DFT results

formula, space group, case, theory, remark, highest phonon wavenumber at q = 0 (without LO–TO splitting) [1/cm], measured
RaNa4P2, "R-3m, rhombohedral", -, DFT-HSE06, without LO-TO splitting, 241, -
2H-WSe2, -, +1.5% biaxial strain in the (0001) plane, rev-vdW-DF2, without LO-TO splitting, 296, unstrained WSe2 (P63/mmc): highest zone-centre phonon 310 cm⁻¹ (resonant Raman scattering)
Sc2Rb2F4Br3Cl, "I4mm, tetragonal", -1.5% biaxial strain in the (001) plane, DFT-r2SCAN, without LO-TO splitting, 608, -
Sr4Ag2N, I4/mmm, -, DFT-PBEsol, without LO-TO splitting, 277, -
RbCs3Te2, "P-4m2, tetragonal", -1.5% biaxial strain in the (001) plane, DFT-HSE06, without LO-TO splitting, 80, -
CoLa2Si, "R3m, rhombohedral", -, DFT-r2SCAN, without LO-TO splitting, 322, -
Ga3In2As3Sb2, "R3m, rhombohedral", on the lattice of In2Ga3P3Sb2, MACE-MPA-0 (machine-learned potential), without LO-TO splitting, 256, -
ScAlN2, P4/nmm, at 3 GPa, SOGGA, without LO-TO splitting, 779, -
MnSr2O2F2, "I4/mmm, tetragonal", -, DFT-PBEsol, "not the ground state; doubtful: the run may have ended in a false, metastable or unconverged electronic or spin state; without LO-TO splitting", 478, -
B2AsSb, R3m, -1.5% uniaxial strain along [1-100], DFT-r2SCAN, without LO-TO splitting, 682, -
TiYB4, "P6/mmm, hexagonal", -, PET-OMat-S (machine-learned potential), without LO-TO splitting, 782, -
Rb2NaAgTiS4, C222, -, DFT-r2SCAN, without LO-TO splitting, 417, -
Ni2CdCa2, "Immm, orthorhombic", -, DFT (LDA), without LO-TO splitting, 230, -
ZnSr3O4, "Cmmm, orthorhombic", -, MACE-MPA-0 (machine-learned potential), without LO-TO splitting, 469, -
SnRhRuTi, "F-43m, cubic", -, DFT (LDA), without LO-TO splitting, 209, -
Hg2Cd3S4Te, "Imm2, orthorhombic", -1.5% biaxial strain in the (100) plane, Stillinger-Weber (force field), without LO-TO splitting, 380, -